HSE06@PBE gives SnSi (F4̄3m, cubic) (biaxial ε_∥ = -3%, (111) plane) a computed direct gap E_g,dir of 1.348 eV. PBEsol0 gives Cd₅PbS₅Se (P3m1, trigonal) (under 0.5 GPa pressure) a computed direct gap E_g,dir of 2.256 eV. GFN1-xTB (tight binding) predicts that WMo₃S₆Se₂ (Pmm2, orthorhombic) (shear strain of +3.6% between the [100] and [001] directions) (remark: doubtful: it relaxed to a cell whose proportions differ from the given one's by over 8%) has a computed direct gap E_g,dir of 1.322 eV. HSE06@PBE predicts that Li₈HfO₆ (R3̄, rhombohedral) (biaxial ε_∥ = +1.6%, (0001) plane) has a computed direct gap E_g,dir of 7.177 eV. HSE06@PBE gives Ga6P5As (P-4m2) (-0.5% uniaxial strain along [100]) a computed direct gap E_g,dir of 2.144 eV. r2SCAN meta-GGA gives a freestanding sheet of gallium(II) sulfide a computed direct gap E_g,dir of 3.161 eV. Measurements on CsPbBr1.5Cl1.5 (alloy, Pnma) find a band gap of 2.6 eV (diffuse reflectance). GGA-PBEsol gives Cs₂Pb₂Cl₃Br₃ (Pmmm, orthorhombic) a computed direct gap E_g,dir of 1.499 eV. As measured, Ga3InN4 (alloy, P63mc) has a band gap of 2.55 eV (film, 105 nm, 295 K, optical transmission). PBE0@PBE gives Ga₃InN₄ (P3m1, trigonal) a computed direct gap E_g,dir of 2.471 eV. vdW-DF-cx predicts that GaB₃N₃P (Pmm2, orthorhombic) has a computed direct gap E_g,dir of 1.600 eV. GGA-PBEsol gives NaLiNb₂O₆ (R3, rhombohedral) (biaxial ε_∥ = -2%, (112̄0) plane) a computed direct gap E_g,dir of 3.090 eV. HSE06 hybrid DFT predicts that Pb₂TiSnO₆ (Pmm2, orthorhombic) has a computed direct gap E_g,dir of 3.414 eV. HSE06 hybrid DFT gives a freestanding sheet of Sn₃MgO₄ a computed direct gap E_g,dir of 3.554 eV.